Computed values

Q: What does optB88-vdW give for SiBiSe3 in R-3?
A: The computed E_gap is 0.74 eV.

Q: What does DD-RSH-CAM give for NbTaMg4N6 in Cm?
A: The computed E_gap is 4.66 eV.

Q: What does HSE06 hybrid DFT give for ordered Ga0.25Al0.75N in R3m (biaxial ε_∥ = -1%, (0001) plane)?
A: The computed E_gap is 4.13 eV.
In the lab, Ga0.25Al0.75N (alloy, wurtzite, P63mc) shows a band gap of 5.25 eV (film, 300 K, deep-UV photoluminescence).

Q: What does HSE06 hybrid DFT give for ordered Ba0.5Ca0.5Si2 in C222_1?
A: The computed E_gap is 0.00 eV.

Task: estimate the r2SCAN meta-GGA result for ordered BaSe0.75Te0.25 in I4/mmm (+1% [110] uniaxial strain).
Answer: computed E_gap 2.23 eV

Task: estimate the r²SCAN+SOC result for In2La4CaSrN2 in I4/mmm (+3.6% [110] uniaxial strain).
Answer: computed E_gap 0.00 eV

Q: What does DFT (PBEsol) give for Al5GaAs6 in P-4m2 (lattice fixed to that of GaAl5P6)?
A: The computed E_gap is 1.10 eV.

Q: What does r2SCAN meta-GGA give for ordered InBr0.6I0.4 in C2/m?
A: The computed E_gap is 1.34 eV.

Q: What does HSE06 hybrid DFT give for Cu4ZrHfSc6 in I4/mmm?
A: The computed E_gap is 0.00 eV.

Q: What does MS-PBEl give for ZrSi2Ge in I4/mmm (lattice fixed to that of ZrGa2Ge)?
A: The computed E_gap is 0.00 eV.

Task: estimate the B1WC result for CdMgC2N4 in R-3m (1:1 superlattice).
Answer: computed E_gap 4.20 eV

Q: What does DD-r²SCANH give for WN2 in Fd-3m (+3.6% biaxial strain in the (001) plane)?
A: The computed E_gap is 1.06 eV.